Within optB86b-vdW, Mg6Zr2NbPb3 intermetallic (space group C2/m, monoclinic) is found to have a theoretical band gap of 0.00 eV.
indium gallium aluminum antimonide (InGa4AlSb6) (space group P3m1, trigonal) (uniaxially strained by -4.5% along [11-20]) was studied in HSE06, where its theoretical band gap equals 0.32 eV.
YPd2AlGa2 intermetallic (space group P-3m1, trigonal) (lattice parameters set to YPd2ZnGa2 values) was studied in HSE06, where its theoretical band gap equals 0.00 eV.
Within RS-DDH, Zn2SSe (space group P3m1, trigonal) is found to have a theoretical band gap of 2.69 eV.
Within OFR2, sodium aluminum vanadium oxide (NaAlVO4) (space group I-4, tetragonal) (remark: doubtful: the gap is so narrow that the bands may be crossed or inverted) is found to have a theoretical band gap of 0.13 eV.
Within HSE06, Zn2La2AsP (space group C2/m, monoclinic) is found to have a theoretical band gap of 0.00 eV.
strontium lanthanum palladium arsenide (SrLaPd2As2) (space group C2/m, monoclinic) was studied in HSE06, where its theoretical band gap equals 0.00 eV.
CaPtO3 (space group Cmcm) was studied in GW (G0W0 from r²SCAN), where its theoretical band gap equals 2.87 eV.
Within HSE06, barium palladium germanide (BaPdGe3) (space group I4mm, tetragonal) (under an applied pressure of 1 GPa) is found to have a theoretical band gap of 0.00 eV.
Rh3Al intermetallic (space group P4/mbm, tetragonal) (lattice parameters set to Pd3Al values) was studied in HSE06, where its theoretical band gap equals 0.00 eV.
copper mercury titanium sulfide (Cu2HgTiS4) (space group I-42m, tetragonal) was studied in LDA, where its theoretical band gap equals 0.38 eV.
CaCdGe (space group P4/nmm) was studied in HSE06, where its theoretical band gap equals 0.00 eV.
Zn6STe5 (space group C222, orthorhombic) was studied in LDA, where its theoretical band gap equals 0.98 eV.
K4SiGeAs4 (space group I222) was studied in r²SCAN50, where its theoretical band gap equals 3.76 eV.
Within HSE06, CoCuAl2 intermetallic (space group P4/mmm, tetragonal) is found to have a theoretical band gap of 0.00 eV.
Within r2SCAN, Ni2Cu3 (space group C2/m) is found to have a theoretical band gap of 0.00 eV.
nickel platinum silver oxide (NiPtAg2O4) (space group P2/m, monoclinic) (uniaxially strained by -3% along [010]) was studied in LDA (remark: doubtful: the gap is so narrow that the bands may be crossed or inverted), where its theoretical band gap equals 0.12 eV.
alpha-SnS (space group Pnma) was studied in ωB97X, where its theoretical band gap equals 5.37 eV. Experiment gives SnS (Pnma) a band gap of 1.05 eV (alpha-SnS, orthorhombic Pnma).
Within PBEsol+D3(BJ), Hg2Cd2SeS2Te (space group Pm, monoclinic) is found to have a theoretical band gap of 0.00 eV.
Within PBEsol, Ti2NiPd2 intermetallic (space group Cm, monoclinic) is found to have a theoretical band gap of 0.00 eV.
Within WC, hafnium indium sulfide (HfInS) (space group P4/nmm, tetragonal) is found to have a theoretical band gap of 0.00 eV.
indium gallium nitride (InGa3N4) (space group P-4m2, tetragonal) (uniaxially strained by +2.25% along [100], zero transverse strain) was studied in r2SCAN, where its theoretical band gap equals 1.05 eV. Experimentally, InGa3N4 (alloy, P63mc) has a band gap of 2.55 eV (film, 105 nm, 295 K, optical transmission).
Within HSE06, scandium niobium oxide (Sc3NbO) (space group Pm-3m, cubic) is found to have a theoretical band gap of 0.00 eV.
Ta2V3 (space group Fmmm) (at 12 GPa) was studied in PBEsol, where its theoretical band gap equals 0.00 eV.
CaRb2I3Cl (space group Immm, orthorhombic) was studied in DD-r²SCANH, where its theoretical band gap equals 6.50 eV.
R-niobium(V) oxide was studied in HISS, where its theoretical band gap equals 4.56 eV. Experiment gives Nb2O5 (phase not stated) a band gap of 3.4 eV (n-type).
SnGeO4 (space group I-4m2, tetragonal) was studied in HSE06, where its theoretical band gap equals 3.16 eV.
Within r²SCAN+D3(BJ)-ATM, Ba3WO6 (space group C2/m) is found to have a theoretical band gap of 3.05 eV.
Within HSE06, GeSi3C3Sn (space group Cm) (+1% biaxial strain in the (010) plane, other dimensions held) is found to have a theoretical band gap of 0.66 eV.
VSiW (space group I4mm) was studied in HSE06, where its theoretical band gap equals 0.00 eV.
titanium molybdenum germanide (TiMoGe) (space group P4/nmm, tetragonal) was studied in HSE06, where its theoretical band gap equals 0.00 eV.
LaRu (space group Pm-3m) (on the lattice of YRu) was studied in HSEsol+SOC, where its theoretical band gap equals 0.00 eV.